compound, symmetry, measured, method, theoretical bandgap energy [eV]
Ag2MgGeO4, I-4, -, G0W0 with spin-orbit coupling, 2.3
SrAgO2, C2/m, -, DFT-HSE06, 1.9
ZrAuIn, F-43m, -, r²SCAN+rVV10, 0.6
La3AlO6, R-3, -, G0W0 with spin-orbit coupling, 6.1
Ba2Ru3O8, C2/m, -, DFT-HSE06, 1.9
LaRuSi2, P21/m, -, DFT-r2SCAN, 0.0
zircon-type lutetium orthophosphate, -, band gap = 8.3 eV, DFT-HSE06, 8.0
AgMg2AlSe4, I-42m, -, DFT-HSE06, 2.9
Ba(BF4)F, Pmn21, -, DFT-r2SCAN, 8.7
Be2PN3, Cmc21, -, an optimally tuned hybrid, 7.2
AgO, P21/c, band gap = 1.0 eV (lower end of a quoted experimental range), DFT-HSE06, 0.9
lithium monophosphide (LiP), P21/c, -, DFT-r2SCAN, 1.1
Na2Ni3O6, C2/m, -, r²SCAN+U, 0.9
Hf3GeO8, I-42m, -, DFT-HSE06, 6.4
Y2HfO5, Cmcm, -, DD-RSH-CAM with spin-orbit coupling, 7.4
SrCu2GeSe4, Ama2, -, DD-r²SCANH with spin-orbit coupling, 1.7